Computed values

formula; symmetry; system; expt.; theory; result
trigonal Al3 Pt2; P-3m1, no. 164; -; formation enthalpy = -475 kJ/mol (quoted from the de Boer and Pretorius compilations); r²SCAN-L; formation energy -0.98 eV/atom
tetragonal As2 Cd1; I4₁22, no. 98; pressure: 1.5 GPa; -; AM05; calculated smallest direct gap 0.989 eV
InGa2BN4; R3m; -; -; MACE-MPA-0 (machine-learned potential); formation energy -0.18 eV/atom
KSrHgP; F-43m; -; -; PET-MAD-S 1.6 (machine-learned potential); lowest optical phonon at the zone centre (negative if imaginary) 67.16 cm⁻¹